We ran GGA-PBEsol on trigonal BiInAgNi2 (P3m1, no. 156) and found that its density is 10.29 g/cm³, its mean distance to the nearest neighbour is 2.610 Å, its lattice constant a is 4.380 Å, its lattice constant c is 5.331 Å and its mean distance from the Ag site to its 12 nearest neighbours is 2.874 Å.
We ran GGA-PBE on L12 MnZn3 (Pm-3m) (remark: not the ground state) and found that its density is 7.569 g/cm³, its mean distance to the nearest neighbour is 2.690 Å, its lattice constant a is 3.805 Å and its shortest distance from Zn to another atom is 2.690 Å. In experiments on MnZn3 (Pm-3m), a = 3.85 Å (L1_2, alpha, stable below 320 C).
We ran GGA-PBE on cubic AlSc3Si (Pm-3m, no. 221) and found that its density is 2.567 g/cm³, its mean distance to the nearest neighbour is 2.691 Å, its lattice constant a is 4.971 Å and its mean distance from the Si site to its 6 nearest neighbours is 2.486 Å.
When monoclinic H4CoO2Cl2 (C2/m, no. 12) is calculated with GGA-PBEsol, the density is 2.437 g/cm³, the mean distance to the nearest neighbour is 1.348 Å, the lattice constant a is 8.464 Å, the lattice constant b is 8.098 Å, the lattice constant c is 3.525 Å and the β of the conventional cell is 110.7 °. In experiments on it, the density is 2.477 g/cm³ (298 K, specific gravity 25/25 C) and a = 7.28, b = 8.552, c = 3.573 Å (298 K, X-ray powder diffraction, on the paper's own axes).
We ran GGA-PBEsol on orthorhombic ordered CuCl0.6Br0.4 (Immm, no. 71) and found that its density is 5.753 g/cm³, its mean distance to the nearest neighbour is 2.515 Å, its lattice constant a is 3.630 Å, its lattice constant b is 5.155 Å, its lattice constant c is 18.01 Å and its mean distance from the Cu site to its 6 nearest neighbours is 2.565 Å.
When tetragonal Ni3Zn3FeGe (P4mm, no. 99) is calculated with GGA-PBEsol, the density is 8.621 g/cm³, the mean distance to the nearest neighbour is 2.479 Å, the lattice constant a is 3.572 Å, the lattice constant c is 7.559 Å and the mean distance from the Zn site to its 12 nearest neighbours is 2.618 Å.
When tetragonal Sn2Ag (I4/mmm, no. 139) is calculated with GGA-PBEsol, the density is 8.433 g/cm³, the mean distance to the nearest neighbour is 3.011 Å, the lattice constant a is 3.217 Å, the lattice constant c is 13.13 Å and the mean distance from the Sn site to its 12 nearest neighbours is 3.234 Å.
When trigonal ordered ZrS1.8Se0.2 (P3m1, no. 156) is calculated with PBE+D3(BJ), the density is 4.135 g/cm³, the mean distance to the nearest neighbour is 2.565 Å, the lattice constant a is 3.645 Å, the lattice constant c is 28.75 Å and the mean distance from the Zr site to its 6 nearest neighbours is 2.570 Å.
We ran GGA-PBE on rhombohedral KO3Br (R3m, no. 160) (+0.8% uniaxial strain parallel to [1-100]) and found that its density is 2.978 g/cm³, its mean distance to the nearest neighbour is 1.930 Å, its shortest distance from Br to its first shell of neighbours is 1.691 Å, its longest distance from Br to its first shell of neighbours is 1.692 Å and its mean transverse strain is -0.244 %. As measured, unstrained KO3Br (R3m) has a density of 3.3 g/cm³.
When hexagonal Ir3LaSi2 (P6/mmm, no. 191) is calculated with GGA-PBE, the density is 12.52 g/cm³, the mean distance to the nearest neighbour is 2.598 Å, the lattice constant a is 5.658 Å, the lattice constant c is 3.692 Å and the mean distance from the Ir site to its 4 nearest neighbours is 2.465 Å.
When HfCoIr2Si4 (Pm) is calculated with GGA-PBEsol, the density is 10.72 g/cm³, the mean distance to the nearest neighbour is 2.354 Å, the lattice constant a is 5.491 Å, the lattice constant b is 3.673 Å, the lattice constant c is 5.754 Å and the β of the conventional cell is 101.4 °.
We ran r²SCAN on SnSSe (Pc) and found that its density is 4.125 g/cm³, its mean distance to the nearest neighbour is 2.456 Å, its lattice constant a is 6.629 Å, its lattice constant b is 8.523 Å, its lattice constant c is 6.648 Å and its β of the conventional cell is 99.97 °.